Simulation summary

HSE06 run on Ca2CoPt3 in R-3m (remark: not the ground state) finished: aggregate shear-wave velocity V_S = 2.215 km s⁻¹, Debye temperature (elastic) = 279.6 K
r2SCAN+D3(BJ) run on Sb2PS2 in C2/m finished: average electron effective mass = 0.19 m₀
PBEsol run on Sr2Cu3Ge in R-3m finished: crystallographic density D_x = 6.360 g/cm3, ⟨d_NN⟩ = 2.845 angstrom, lattice parameter a = 5.511 angstrom, unit-cell parameter c = 13.06 angstrom, mean bond length between the Cu site and its 12 nearest neighbours = 2.961 angstrom
MACE-MPA-0 (machine-learned potential) run on GaAu2Cu9 in P-3m1 finished: elastic stiffness constant C44 = 34.79 GPa, VRH Poisson's ratio = 0.356, polycrystalline longitudinal elastic wave velocity v_l = 4.153 km s⁻¹, aggregate shear-wave velocity V_S = 1.964 km s⁻¹, Debye temperature (elastic) = 277.7 K
HSE06 run on InAuI2 in C2/m, +1% [100] uniaxial strain finished: theoretical energy band gap = 1.26 eV
PBEsol run on A15 V3Ir, +1.5% [001]/[110] shear strain finished: lowest zone-center optical phonon frequency (negative if imaginary) = 135.1 cm^-1
HSE06 run on MgAg2GeSe4 in I-4, +0.8% [100] uniaxial strain finished: theoretical energy band gap = 1.59 eV
TASK run on Na2InI3 in Immm finished: theoretical energy band gap = 3.55 eV
HSE06 run on Ti2Ru3IrAl2 in I-4m2 finished: theoretical energy band gap = 0.00 eV
HSEsol+SOC run on Hg2PtCu3 in P-3m1 finished: volume per atom = 14.6 Å3/atom
HSE06 run on ordered Ba0.5Sr0.5As in P-6m2 finished: theoretical energy band gap = 0.69 eV
LDA run on MgWO4 in Cmcm finished: theoretical minimum vertical band gap = 4.637 eV [expt.: MgWO4 (wolframite, P2/c): band gap 4.06 eV (direct, optical absorption)]
PBEsol run on Mn2AlB2 MAB phase in Cmmm, biaxial ε_∥ = +3%, (001) plane finished: net magnetic moment μ = 0.20 μ_B/atom
r²SCAN run on ZrSi2 in P6422 finished: ρ(300 K) = 25.8 μΩ cm [expt.: ZrSi2 (Cmcm): resistivity 35 μΩ cm]
MACE-MPA-0 (machine-learned potential) run on MgCd3Hg2Te6 in P3m1, [1-100] axis strained by +3.6%, remaining dimensions unchanged finished: E_strained − E_unstrained = 7.716 meV/atom, uniaxial stress (+ tensile, − compressive) = 1.882 GPa
r²SCAN run on Ga3BNAs3 in Cm (remark: without LO-TO splitting) finished: highest-frequency Γ mode without LO–TO splitting = 800 cm^-1
r²SCAN run on Sc3Ru2Ni in Cmmm finished: lattice parameter a = 4.487 angstrom, b = 13.38 angstrom, unit-cell parameter c = 3.206 angstrom, crystallographic density D_x = 6.827 g/cm3, ⟨d_NN⟩ = 2.739 angstrom
r²SCAN run on TaPt in P4/nmm, +1.5% biaxial strain in the (100) plane finished: lowest zone-center optical phonon frequency (negative if imaginary) = 108.3 cm^-1
PBEsol run on ordered ZnSe0.25Te0.75 in R-3m (remark: without LO-TO splitting) finished: highest-frequency Γ mode without LO–TO splitting = 153 cm^-1
HSE06 run on HfZrPtSe6 in P3m1, biaxial ε_∥ = +0.5%, (0001) plane finished: theoretical minimum vertical band gap = 1.369 eV
r2SCAN+rVV10 run on ordered CeCoSi1.5Ge1.5 in C2 finished: volume per atom = 16.7 Å3/atom
HISS run on V5Al in Cmmm, under 5 GPa pressure finished: volume per atom = 13.0 Å3/atom
r²SCAN run on Ga2Al2N3P in Cmm2, +1.5% biaxial strain in the (001) plane finished: volume per atom = 13.2 Å3/atom
PBEsol run on CaAl2As2 in R-3m finished: compression modulus = 62 GPa
r²SCAN run on ZrGeO4 in Cmmm, biaxial ε_∥ = -3%, (001) plane (remark: without LO-TO splitting) finished: highest-frequency Γ mode without LO–TO splitting = 864 cm^-1 [expt.: unstrained ZrGeO4 (I41/a): highest zone-centre phonon 802 cm⁻¹ (powder, Raman spectroscopy)]
PBEsol run on Ca2LiO2Br in R-3m finished: m_h* (harmonic average over directions) = 0.899 m₀, Voigt–Reuss–Hill shear modulus = 21.43 GPa, Young's modulus (Voigt–Reuss–Hill average) = 57.45 GPa, elastic stiffness constant C11 = 108.8 GPa, elastic stiffness constant C12 = 44.24 GPa
AM05 run on Ba2PCl in R-3m finished: volume per atom = 35.0 Å3/atom [expt.: volume 35.15 Å³/atom (diffraction)]
HSE06 run on Y2Ir2Li in Immm finished: volume per atom = 19.7 Å3/atom
HSE06 run on Nb3Rh in Fm-3m finished: DOS within ~0.2 eV of E_F = 0.482 states/eV per atom, Fermi-surface average of v_F = 3.735 10⁵ m/s
AM05 run on Na2PbSnCl6 in R3, [0001] axis strained by -3%, remaining dimensions unchanged finished: E_strained − E_unstrained = 2.399 meV/atom, uniaxial stress (+ tensile, − compressive) = -0.719 GPa
BLYP run on Li2MnSnSe4 in I-4, (001) biaxial strain, ε_∥ = +3%, ε_⊥ = 0 finished: net magnetic moment μ = 0.00 μ_B/atom
PBEsol run on Sc2CoAg in P4/mmm, under 6 GPa pressure finished: DOS within ~0.2 eV of E_F = 0.721 states/eV per atom, Fermi-surface average of v_F = 3.972 10⁵ m/s, DOS spin polarization near E_F = 1.20 %, maximum local spin moment = 0.438 μB